rhombohedral Bi2Te3: calculated and measured properties

Electronic dielectric constant. In the lab it is 85 (single crystal, in the basal plane, infrared optics) and 50 (single crystal, along c, infrared optics). Calculations give 30.7 with HSE06+D3, 22.88 with DFT-r2SCAN, 25.2 with HSEsol, 24.7 with r2SCAN+rVV10 with independent particles and HSE06's gap, on the r2SCAN+rVV10 structure, 24.4 with r2SCAN+rVV10 with independent particles and G0W0's gap, on the r2SCAN+rVV10 structure, 26.5 with r2SCAN+rVV10 with independent particles and r2SCAN+rVV10's gap, on the r2SCAN+rVV10 structure, 24.7 with r2SCAN+rVV10 shifted to the HSE06 gap, 24.2 with DFT-PBE, 24.1 with r2SCAN+D3, 24.2 with r2SCAN and r2SCAN+rVV10, 23 with r2SCAN, on the r2SCAN+D4 structure, 24.24 with r2SCAN+rVV10 and r2SCAN and 24.2 with r2SCAN, on the r2SCAN+rVV10 structure.

Debye temperature. Experiment gives 155 K (calorimetric, low-temperature limit), 155.5 K (0 K, calorimetric, maximum-melting composition, slightly Bi-rich) and 164 K (from elastic constants, continuous-wave resonance). Calculations give 151 K with r2SCAN+rVV10, 121 K with MS2, 152 K with rVV10, 145 K with r2SCAN+D4, 162 K with DFT-PBEsol, 108 K with DFT-PBE, 150 K with rev-vdW-DF2, 173 K with revPBE+D3, 115 K with DFT-r2SCAN, 157 K with HSEsol, 135 K with OFR2, 119 K with PBE0, 172 K with DFT (LDA) and 131 K with r2SCANh.

C13. In the lab it is 27.04 GPa (single crystal, 300 K). Calculations give 17.8 GPa with optB88-vdW, 21.4 GPa with rVV10, 17.7 GPa with r2SCAN+D3, 17.7 GPa with HSEsol, 25.8 GPa with PBE+D3, 15.6 GPa with r2SCAN+D4, 18.8 GPa with rev-vdW-DF2, 8.2 GPa with DFT-r2SCAN, 8 GPa with PBE0, 29.2 GPa with DFT (LDA), 23.1 GPa with DFT-PBEsol, 6.9 GPa with DFT-PBE, 29.4 GPa with HSE06+D3 and 7.4 GPa with MS2.